formula	symmetry	functional	remark	calculated band gap [eV]	observed
Tl₂USe₂S₂	Immm, no. 71	r²SCAN+rVV10	-	0.27	-
Eu₂Cl₅	C2/c, no. 15	r²SCAN+rVV10	-	0.00	-
CaCuAl₃	Pnma, no. 62	r2SCAN	-	0.00	-
KPCl6	F-43m	HSE06	-	2.41	-
La₅Fe₂B₆	R3̄m, no. 166	r2SCAN	-	0.00	-
Co₃RhSe₈	C2/m, no. 12	HSE06	-	0.00	-
C₁₄H₁₂FeN₂O₆	C2/c, no. 15	HSE06	-	2.55	-
Sr₂ZrVO₆	P2₁/c, no. 14	HSE06	-	2.28	-
C₆H₁₈N₂O₁₀Te₂V₂	P2₁/c, no. 14	HSE06	-	4.30	-
Sr₁₆Ti₁₂O₃₉	P1, no. 1	HSE06	-	0.00	-
In₃Al₁₃S₂₁	Cm, no. 8	HSE06	-	3.76	-
(C₂H₁₀N₂)Br₂	C2/m, no. 12	HSE06	-	5.91	-
KNp2I6	P-31m	r²SCAN+rVV10	-	0.00	-
CsUCl₆	R3̄m, no. 166	HSE06	-	3.70	-
lithium triniobate	P2₁/c, no. 14	HSE06	-	4.64	band gap = 3.71 eV (powder, diffuse reflectance)
β-BaZr(PO₄)₂	-	GW (G0W0 from r²SCAN)	-	7.10	-
TlGaUCl₆	P3̄1c, no. 163	HSE06	-	2.70	-
CsCoF3	C2/m	HSE06	-	4.82	-
PdPtSb₄	P2₁/c, no. 14	r2SCAN	-	0.00	-
GaF₂	C2/c, no. 15	r2SCAN	-	3.04	-
K3DySi2O7	P63/mcm	HSE06	4f levels left out	5.32	-
La₂AuS₄	P2₁/c, no. 14	HSE06	-	2.50	-
AuTaTe₅	Cmcm, no. 63	HSE06	-	0.00	-
C₅H₇N₃O₂	P1̄, no. 2	HSE06	-	5.17	-
NiRhO4	P2/m	r²SCAN+U	-	0.00	-
Zr2CuN	Cmcm	r2SCAN	-	0.00	-
Ra(HF2)2	Fddd	r2SCAN	-	7.60	-
HgHfCl₆	R3̄, no. 148	HSE06	-	3.41	-
Pr₃RuCl₃	Pnma, no. 62	r²SCAN+rVV10	4f levels left out	0.00	-
Sr₂MnReN₄	Pmmn, no. 59	HSE06	-	0.25	-
Li₂Mn₃O₇	P1̄, no. 2	r²SCAN+U	-	2.08	-
Ga₂TeSe₂	I4₁md, no. 109	GW (G0W0 from r²SCAN)	-	2.99	-